{"compound": "silicon-III", "system": "-3% axial strain in the [110] direction", "method": "LDA", "computed band-gap energy [eV]": 0.00, "experimental value": "unstrained Si (Ia-3): band gap 0.03 eV (far-infrared transmission)"}
{"compound": "CdMgZn₃O₅", "space_group": "P1, No. 1", "system": "+1.2% axial strain in the [010] direction", "method": "r²SCAN", "computed band-gap energy [eV]": 1.27}